DFT results

Formula  Space group  System  Method  Remark  Result  lab value
8H-zinc sulfide  -  +1.2% biaxial strain in the (0001) plane  r2SCAN meta-GGA  doubtful: the result may have an error that comes from the set-up or the analysis  hole effective mass m<sub>h</sub>* harmonically averaged over directions 0.440 m_e  unstrained ZnS (phase not stated): hole mass = 0.59 m_e
BiSbTe3  R3m  +1.5% shear strain between [11-20] and [1-100]  PBE+D3(BJ)  -  average nearest-neighbor distance ⟨d<sub>NN</sub>⟩ 3.055 Å; shortest center-to-vertex distance in the Bi coordination polyhedron 3.057 Å; longest Bi–neighbour distance in the first coordination sphere 3.240 Å  -
rhombohedral double perovskite Ba<sub>2</sub>BiTaO<sub>6</sub>  -  +1.6% biaxial strain in the (0001) plane  GGA-PBEsol  -  ⟨σ<sub>∥</sub>⟩ (tension positive) 3.676 GPa  -
CdBr2  -  sheet, on the lattice of HgBr2  r2SCAN meta-GGA  doubtful  hole effective mass m<sub>h</sub>* harmonically averaged over directions 1.552 m_e  -
Ta  Im-3m  -  r2SCAN meta-GGA  -  bulk modulus B 205 GPa  bulk modulus = 192 GPa (bcc, single crystal, 300 K, adiabatic)
Cu4 Mg1 Pb1  P-6m2  at 10 GPa  GGA-PBEsol  -  calculated band gap 0.00 eV  -
O8 Ti3 V1  C2/m  -1.5% biaxial strain in the (100) plane  GGA-PBEsol  -  maximum atom-resolved spin moment 0.646 μ_B; strain energy per atom 4.459 meV atom⁻¹; ⟨σ<sub>∥</sub>⟩ (tension positive) -4.610 GPa  -
Al2 O6 Sr1 Ti1  R32  at 1.5 GPa  PBE0  -  calculated smallest valence-to-conduction band gap at the same k-point 3.997 eV  -
Ag (silver)  Im-3m  -  MACE-MPA-0 (machine-learned potential)  -  energy relative to the face-centred cubic (fcc) structure 24.09 meV atom⁻¹  -
Hf1 Mg4 O8 Si1  C2/m  +1% uniaxial strain along [010]  SCAN  -  strain energy per atom 0.539 meV atom⁻¹; uniaxial normal stress (compression negative) 1.817 GPa  -
SbNbO4  Cmmm  -  SevenNet-l3i5 (machine-learned potential)  -  cell volume per atom 13.9 Å^3/atom  SbNbO4 (Pna21): volume = 13.47 Å³/atom (diffraction)
Ga3AlN4  Amm2  +2% uniaxial strain along [010]  GGA-PBE  -  electron effective mass 0.20 m_e  -
Cu1 Hf1 N2 Na1  P-4m2  -  PET-MAD-S 1.6 (machine-learned potential)  -  cell volume per atom 15.5 Å^3/atom  -
Al1 O3 Sc1  P3m1  -  DFT-LDA  -  calculated smallest valence-to-conduction band gap at the same k-point 3.536 eV  -
K2IBr  P4/mmm  -  RPBE  -  cell volume per atom 46.5 Å^3/atom  -
NbFeSb (niobium iron antimonide)  F-43m  -  r2SCAN meta-GGA  -  minimum optical phonon frequency ω<sub>min</sub> at the Γ point (imaginary modes negative) 209.2 cm^-1  -
Ca1 O4 Sr1 V1  I4mm  -1.6% uniaxial strain along [001]  SevenNet-0 (machine-learned potential)  -  strain energy per atom 0.969 meV atom⁻¹; uniaxial normal stress (compression negative) -1.112 GPa  -
Al9 Cd1 Co1 Mo1  P-6m2  -  LAK  doubtful: the average over energy may be far from the value at the Fermi level itself, and can even change the other way  D(E) averaged from about 0.4 eV below to about 0.4 eV above E<sub>F</sub> 0.416 states/eV per atom  -
Mo1 Ni1  P-6m2  -  r2SCAN+rVV10  -  D(E) averaged from about 0.2 eV below to about 0.2 eV above E<sub>F</sub> 0.915 states/eV per atom; avg. Fermi velocity v<sub>F</sub> 4.609 10⁵ m/s  -
L10 PdFe  -  -  GGA-PBEsol  -  mass per unit volume 10.23 g/cm3; average nearest-neighbor distance ⟨d<sub>NN</sub>⟩ 2.645 Å; unit-cell edge length a 2.662 Å; unit-cell parameter c 3.716 Å; ⟨d<sub>NN</sub>⟩ (Pd site, 12-fold coordination) 2.651 Å  a = 2.73, c = 3.73 Å (L1_0, small primitive tetragonal cell)
In1 Te2  P-3m1  -  GGA-PBE  -  D(E) averaged from about 0.2 eV below to about 0.2 eV above E<sub>F</sub> 0.579 states/eV per atom  -
Ca1 P2 Pd2  I4/mmm  +1% biaxial strain in the (001) plane  PET-OMat-S (machine-learned potential)  -  cell volume per atom 17.1 Å^3/atom  -
Cu1 O4 Sn2 Zn1  P4/nmm  -  optB86b-vdW  doubtful  maximum atom-resolved spin moment 0.192 μ_B  -
B2 YRh  Pm-3m  -  GGA-PBE  -  cell volume per atom 20.3 Å^3/atom  volume = 19.77 Å³/atom (diffraction)